Calculations on GeBi$_{2}$Te$_{4}$ (space group No. 119) with optB88-vdW (remark: without LO-TO splitting) yield a top optical phonon of 99 cm⁻¹. Experimentally, GeBi2Te4 (R-3m) has a highest zone-centre phonon of 152 cm⁻¹ (single crystal, 300 K, Raman scattering).

Calculations on indium copper lead sulfide (InCuPbS$_{3}$) (space group No. 40) with PET-OMat-S (machine-learned potential) (remark: without LO-TO splitting) yield a top optical phonon of 293 cm⁻¹.

With PET-OMat-S (machine-learned potential), we obtain for ZrCrW intermetallic (space group No. 115) (remark: without LO-TO splitting) a top optical phonon of 313 cm⁻¹.

Calculations on Pd$_{3}$Au$_{4}$ intermetallic (space group No. 71) with MACE-MPA-0 (machine-learned potential) (remark: without LO-TO splitting) yield a top optical phonon of 159 cm⁻¹.